First-principles data

HSE06 predicts that lead zinc tin telluride (Pb2ZnSnTe4) in P4/mmm (under an applied pressure of 1.5 GPa) has a density of states within about 0.2 eV of the Fermi level of 0.090 states/eV per atom.
PET-OMat-S (machine-learned potential) predicts that Zr2SbP in P63/mmc has a formation energy of -1.14 eV per atom.
r²SCAN0 gives t-HfO2 (under +1.5% shear between [001] and [110]) a calculated smallest direct gap of 7.578 eV. As measured, unstrained HfO2 (monoclinic, P21/c) has a smallest direct gap of 5.61 eV (powder, 300 K, diffuse reflectance).
LDA gives barium lead telluride (BaPb2Te3) in P-3m1 a bulk modulus of 44 GPa.
r²SCAN-L gives YAu2Zn5 intermetallic in Immm ((001) biaxial strain, ε = +1.5%) a density of states within about 0.2 eV of the Fermi level of 0.378 states/eV per atom.
r²SCAN+D3(BJ) gives monoclinic TaTe2 in C2/m (under an applied pressure of 6 GPa) a lattice constant a of 14.10 Å, a lattice constant b of 3.571 Å, a lattice constant c of 9.029 Å, a density of 10.12 g/cm³, a mean distance to the nearest neighbour of 2.707 Å and a shortest distance from Ta to its first shell of neighbours of 2.641 Å. In experiments on TaTe2 (C2/m), a = 14.76, b = 3.63, c = 9.32 Å (X-ray diffraction at room temperature, on the paper's own axes). In experiments on TaTe2 (C2/m) at ambient pressure, the density is 9.4 g/cm³.
BEEF-vdW predicts that C14H8AuP6O2 in P-1 (under an applied pressure of 3 GPa) has a density of states within about 0.4 eV of the Fermi level of 0.091 states/eV per atom.
rev-vdW-DF2 predicts that CTe2 in P42/mnm has an electron effective mass of 0.60 electron masses.
evGW0@PBEsol gives indium gallium aluminum nitride (InGa3Al2N6) in C222 ((001) biaxial strain, ε = -1%) a calculated band gap of 3.03 eV.
PBEsol gives Cu4Ge2TeSSe4 in Cm ((010) biaxial strain, ε = -1%) an energy relative to the unstrained cell of 1.760 meV/atom and a mean in-plane stress, positive in tension of -1.257 GPa.
r2SCAN gives PbGe2C in P3m1 (cell parameters taken from SnGe2C) a calculated band gap of 0.00 eV.
GLLB-SC gives BeHg3S4 in P-43m a calculated smallest direct gap of 1.418 eV.
GW (G0W0@r²SCAN) gives KGaBr6 in P1 (on the lattice of RbGaBr6) a calculated smallest direct gap of 5.186 eV.
r2SCAN gives Zr4Ti2MoBi intermetallic in Amm2 a volume of 20.8 Å³ per atom.
HSE12 predicts that AgPtCuAl5 intermetallic in P4mm has a calculated band gap of 0.00 eV.
PBEsol+D4 predicts that C3H3BrO2 in Cmc2_1 (under an applied pressure of 1 GPa) has a calculated smallest direct gap of 2.828 eV.
SevenNet-0 (machine-learned potential) gives SiGe11 in C222 an elastic Debye temperature of 209.0 K.
rev-vdW-DF2 predicts that scandium iron oxide (ScFeO3) in P4mm has a magnetic moment of 0.00 μB per atom.
PBEsol predicts that Cr3Au intermetallic in Pm-3n (cell parameters taken from V3Au) has a density of states within about 0.2 eV of the Fermi level of 1.298 states/eV per atom and a largest spin moment on one atom of 0.000 μB.
PBEsol predicts that Ti2Co3Al in P4/mmm (-2.25% biaxial strain in the (001) plane, other dimensions held) has a density of states within about 0.2 eV of the Fermi level of 0.883 states/eV per atom, a spin polarisation near the Fermi level of 13.07 %, a largest spin moment on one atom of 0.739 μB, a magnetocrystalline anisotropy (positive for an easy axis) of -0.004 meV/atom, a magnetocrystalline anisotropy per volume (positive for an easy axis) of -0.049 MJ/m³ and an orbital moment of the most magnetic element of 0.014 μB.
vdW-DF3-opt1 gives MoPd3 intermetallic in P6_3/mmc a calculated band gap of 0.00 eV.
r2SCAN gives La4GeAsSe2 in P2/m a lattice constant a of 7.576 Å, a lattice constant b of 4.374 Å, a lattice constant c of 7.577 Å, a density of 6.040 g/cm³ and a mean distance to the nearest neighbour of 3.067 Å.
r2SCAN predicts that Cs4K2SbP in P-6m2 (+1% uniaxial strain along [0001]) has an electron effective mass of 0.20 electron masses.
r2SCAN gives iridium boride (Ir3B2) in Imma (remark: doubtful: it includes the strain energy of another functional's geometry) a formation energy of -0.23 eV per atom.
PBEsol gives In4GaAsSb4 in Imm2 ((001) biaxial strain, ε = +1.6%) (remark: doubtful) an energy relative to the unstrained cell of 2.960 meV/atom.
HSEsol gives ZrS2 in P63mc (on the lattice of ZrSe2) a calculated band gap of 2.06 eV. As measured, unstrained ZrS2 (P-3m1) has a band gap of 1.82 eV.
r²SCAN+D3(BJ) predicts that SnCl3Br in Pmn21 (at 1 GPa) has an electron effective mass of 0.70 electron masses.
PET-OMat-S (machine-learned potential) gives manganese iridium rhodium silicide (Mn4IrRhSi2) in P-4m2 a formation energy of -0.44 eV per atom.
PBEsol+SOC gives Cu4CoSi2S7 in C2 (remark: not the ground state) a largest spin moment on one atom of 2.120 μB and a largest orbital moment on one atom, in size of 0.176 μB.
PBEsol predicts that PbZn2SeTe2 in P3m1 has a calculated smallest direct gap of 0.935 eV.
r²SCAN+D3(BJ) gives PdO2F5 in P1 (under an applied pressure of 1 GPa) a calculated band gap of 0.00 eV.
PBEsol gives B2Al2NP3 in P3m1 a density of states within about 0.2 eV of the Fermi level of 0.140 states/eV per atom, a shear modulus (Hill average) of 70.85 GPa, a Young's modulus (Hill average) of 178.4 GPa, an elastic constant C11 of 205.3 GPa, an elastic constant C12 of 49.20 GPa and an elastic constant C13 of 75.22 GPa.